First-principles data

ScS [P-6m2] by DFT-r2SCAN -> E_f -2.02 eV per atom; vs observed: ScS (Fm-3m): formation enthalpy = -413 kJ/mol (powder, 298 K, mass-loss Knudsen effusion)
TlTiTaSe4 [P3m1] by DFT-r2SCAN -> E_f -1.00 eV per atom
ZrP (zirconium monophosphide) [Fm-3m] by r²SCAN+rVV10 -> E_f -1.53 eV per atom
HfTe4 [P4/nmm] by rev-vdW-DF2 -> E_f -0.32 eV per atom
HgPb5Bi2 [Pmmm] by r²SCAN+rVV10 -> E_f 0.02 eV per atom
K6NaAuSe3 [P63mc] by r²SCAN+rVV10 -> E_f -1.07 eV per atom
In5Sn3 [P21/m] by DFT-r2SCAN -> E_f 0.04 eV per atom
LiSrMoN3 [Pna21] by DFT-r2SCAN -> E_f -0.92 eV per atom